First-principles data

Crystal, Symmetry, Case, Method, Result, experimental value
ordered Sn₀.₅Ge₀.₂₅Si₀.₂₅, P2₁/m, -, DFT-r2SCAN, unit-cell parameter a 7.430 Å; b-axis length 4.292 Å; c-axis lattice parameter 7.431 Å; crystal density 5.026 g/cm^3; ⟨dNN⟩ 2.506 Å; β angle of the conventional unit cell 109.5 degrees, -
half-Heusler lithium zinc arsenide, F4̄3m, -, vdW-DF-C09, lowest ω_opt(Γ) (< 0 if imaginary) 208.1 cm⁻¹, -
Tl₂LiInCl₆, P3̄m1, -, PET-OMat-S (machine-learned potential), cell volume per atom 29 A^3/atom, -
MnCoGe, P6₃/mmc, ε_biax = +2% in the (0001) plane, DFT-PBEsol, mean density of states in a window of roughly ±0.2 eV centred on EF 0.773 states/eV per atom; spin polarisation in the vicinity of the Fermi level -7.58 %; maximum local spin moment 2.591 μ_B; strain energy Es 12.80 meV/atom; average in-plane stress (tensile positive) 8.633 GPa, "MnCoGe (hexagonal Ni2In-type, P63/mmc): ordered moment = 2.4 μB (for Mn, NMR)"